Simulation summary

With r2SCAN meta-GGA, we obtain for a neutral S monovacancy (VS) (3-fold site) in monoclinic Cu$_{5}$LaBa$_{2}$S$_{6}$ in #12 (42-atom supercell) a computed maximum gap around the Fermi energy of 1.110 eV and a computed energy gap between occupied and unoccupied states of 1.110 eV. With HSE06 hybrid DFT, we obtain for orthorhombic Ga$_{4}$SrBaO$_{8}$ in #44 a computed maximum gap around the Fermi energy of 4.943 eV and a computed energy gap between occupied and unoccupied states of 4.943 eV. With RS-DDH, we obtain for Ag substituting for Ca (4-fold site) in Ca2LaTaO6 in Pc (1 in 8) a computed maximum gap around the Fermi energy of 3.553 eV, a computed energy gap between occupied and unoccupied states of 2.601 eV, a total magnetic moment per cell of 1 μ_B and a maximum local spin moment of 0.431 μ_B. With RS-DDH, we obtain for trigonal HgCd$_{2}$Mg$_{3}$Te$_{6}$ in #156 a computed maximum gap around the Fermi energy of 1.449 eV and a computed energy gap between occupied and unoccupied states of 1.449 eV. Calculations on Ba substituting for Cs in Cs2NiP2S6 in P21/c (1 in 8) with DFT (PBEsol) (remark: doubtful) yield a computed maximum gap around the Fermi energy of 0.565 eV. With r2SCAN meta-GGA, we obtain for a neutral S-on-Se antisite defect (SSe) (site 1 of 7) in trigonal Zn$_{2}$Cd$_{6}$SSe$_{7}$ in #156 (48-atom supercell) a computed maximum gap around the Fermi energy of 1.125 eV and a computed energy gap between occupied and unoccupied states of 1.125 eV. Calculations on triclinic ZnHg$_{2}$Cd$_{3}$SbSe$_{5}$ in #1 (pair in the middle configuration) with HSE06 hybrid DFT yield a computed maximum gap around the Fermi energy of 0.860 eV and a computed energy gap between occupied and unoccupied states of 0.860 eV. Calculations on S on the Sb site (SSb) in a sheet of SbSeO (1/10 substitution) with HSE06 hybrid DFT (remark: doubtful: the cell isn't fully relaxed) yield a computed maximum gap around the Fermi energy of 1.713 eV, a computed energy gap between occupied and unoccupied states of 1.713 eV, a total magnetic moment per cell of 1 μ_B and a maximum local spin moment of 0.351 μ_B. With DD-PBE0, we obtain for trigonal In4GaAlN6 (indium gallium aluminum nitride) in P3 a computed maximum gap around the Fermi energy of 1.448 eV and a computed energy gap between occupied and unoccupied states of 1.448 eV. Calculations on orthorhombic ordered Ge$_{0.25}$Si$_{0.75}$ in #25 with B1WC yield a computed maximum gap around the Fermi energy of 0.863 eV and a computed energy gap between occupied and unoccupied states of 0.863 eV. With CAM-B3LYP, we obtain for Nb on the Si site (NbSi) in wadsleyite (Mg$_{2}$SiO$_{4}$) in #74 (1/4 substitution) (remark: doubtful) a computed maximum gap around the Fermi energy of 5.552 eV. Measurements on undoped Mg2SiO4 (forsterite, Pnma) find a band gap of 8.7 eV (300 K, normal-incidence specular reflectance). Calculations on Al on the Sn site (AlSn) in rhombohedral ZrSnCl$_{6}$ in #148 (1/4 substitution) with HISS yield a computed maximum gap around the Fermi energy of 3.491 eV, a total magnetic moment per cell of 1 μ_B and a maximum local spin moment of 0.184 μ_B. With DFT-LDA, we obtain for monoclinic ordered In$_{0.625}$Al$_{0.375}$N in #6 a computed maximum gap around the Fermi energy of 0.924 eV and a computed energy gap between occupied and unoccupied states of 0.924 eV. With GW (G0W0 from r2SCAN), we obtain for monoclinic ordered In$_{0.625}$Ga$_{0.375}$Se in #6 a computed maximum gap around the Fermi energy of 1.422 eV and a computed energy gap between occupied and unoccupied states of 1.422 eV. Calculations on Br on the Cl site (BrCl) (site 2 of 2) in rhombohedral InKCl$_{3}$ in #146 (Br doping level: 16.7%) with DFT (PBEsol) yield a computed maximum gap around the Fermi energy of 1.686 eV and a computed energy gap between occupied and unoccupied states of 1.686 eV. With M06-2X, we obtain for tetragonal Ru$_{2}$Ge$_{3}$ in #116 a computed maximum gap around the Fermi energy of 2.788 eV and a computed energy gap between occupied and unoccupied states of 2.788 eV. Experimentally, Ru2Ge3 (P-4c2) has a band gap of 0.34 eV (tetragonal (high-temperature), high-temperature phase, from resistivity, resistivity vs temperature). With HSE12, we obtain for a neutral In-on-Ga antisite defect (InGa) (site 2 of 4) in monoclinic Ga$_{2}$In$_{2}$P$_{3}$As in #6 (32-atom supercell) a computed maximum gap around the Fermi energy of 1.569 eV and a computed energy gap between occupied and unoccupied states of 1.569 eV. Calculations on Au on the B site (AuB) in tetragonal CuBS$_{2}$ in #122 (1/8 substitution) with TPSSh yield a computed maximum gap around the Fermi energy of 2.112 eV and a computed energy gap between occupied and unoccupied states of 0.000 eV. Measurements on CuBS2 (I-42d) find an optical gap of 3.61 eV (at an unstated temperature, by diffuse reflectance, on a powder). With HSE06 hybrid DFT, we obtain for Ba substituting for K in K2Ag2GeS4 in Fddd (1 in 8) a computed maximum gap around the Fermi energy of 2.025 eV and a computed energy gap between occupied and unoccupied states of 0.000 eV. Calculations on tetragonal CuBO$_{2}$ in #122 with TASK yield a computed maximum gap around the Fermi energy of 1.556 eV and a computed energy gap between occupied and unoccupied states of 1.556 eV. Calculations on orthorhombic HgCd$_{6}$Se$_{3}$Te$_{4}$ in #44 with HSE06 hybrid DFT yield a computed maximum gap around the Fermi energy of 1.043 eV and a computed energy gap between occupied and unoccupied states of 1.043 eV. Calculations on a neutral Se monovacancy (VSe) (site 1 of 2) in triclinic Cu$_{3}$K$_{2}$Se$_{4}$O$_{12}$ in #2 (42-atom supercell) with HSE06 hybrid DFT (remark: doubtful) yield a computed maximum gap around the Fermi energy of 2.039 eV. Calculations on a neutral Ba monovacancy (VBa) in monoclinic Bi$_{2}$Ba$_{2}$O$_{2}$Te$_{3}$ in #12 (27-atom supercell) with HSE06 hybrid DFT yield a computed maximum gap around the Fermi energy of 1.676 eV and a computed energy gap between occupied and unoccupied states of 0.000 eV. Calculations on K2Li2ThS4 in C2/m with MS0 yield a computed maximum gap around the Fermi energy of 3.142 eV and a computed energy gap between occupied and unoccupied states of 3.142 eV.